- antifluorite Li2Te (Fm-3m): SCAN calculated min. direct gap 3.893 eV
- 2H-silicon carbide(10-10) surface, H-terminated 10.7 Å slab: r2SCAN calculated min. direct gap 3.491 eV [measured: bulk SiC (3C, F-43m): smallest direct gap = 6.0 eV (298 K)]
- WMoS2Te2 (Cm), nanosheet, 1 ML: PBE+D3(BJ) calculated min. direct gap 1.498 eV
- Cd2HgS2Te(11-20) surface (P3m1), 4.3 Å thick film: PW91 calculated min. direct gap 1.795 eV
- MgSiN2 (magnesium silicon nitride), film, in (110) orientation,, thickness: approx. 10 Å, indexing: ordered cell: PBEsol calculated min. direct gap 2.819 eV
- Ga3Al2Sb5(11-20) surface (R3m), 8.8 Å thick film: LDA calculated min. direct gap 0.960 eV [measured: Al0.4Ga0.6Sb (alloy, F-43m): band gap = 1.16 eV (300 K, cast ingot, p-type 8.6e17 to 2.8e18 cm-3, optical)]
- Na3Li3Sb2 (P3m1), (11-20) surface, 5.1 Å film: PBE calculated min. direct gap 0.431 eV
- MgCd2Zn2Te5(11-20) surface (R3m), 8.9 Å thick film: HSE06 calculated min. direct gap 2.554 eV
- LiAlS2 (lithium aluminum disulfide) (P3m1), (11-20) slab, 9.4 Å thick film: HSE03 calculated min. direct gap 3.364 eV
- In3P2As(010) surface (Imm2), 6.3 Å thick film: PBEsol calculated min. direct gap 0.955 eV
- Na2ZnHfO4 (C2/m): HSE06@PBE calculated min. direct gap 5.147 eV
- α-quartz BeF2 (P3121): PBE0@PBE calculated min. direct gap 11.78 eV
- PbSnS2(10-10) surface (R-3m), 7.3 Å thick film: PBE calculated min. direct gap 0.924 eV
- rock-salt SnSe (Fm-3m), (001) surface, 6.0 Å film: HSE06 calculated min. direct gap 1.145 eV [measured: bulk SnSe (orthorhombic layered Pmcn, Pnma): smallest direct gap = 1.05 eV (300 K, polarised white-light reflection/transmission)]
- zinc blende indium arsenide(110) surface (F-43m), 12.9 Å thick film: HSE06 calculated min. direct gap 1.240 eV [measured: bulk InAs (zinc blende, F-43m): band gap = 0.36 eV]
- Al5P4As(100) surface (I-4), 13.1 Å thick film: HSE06@PBE calculated min. direct gap 1.579 eV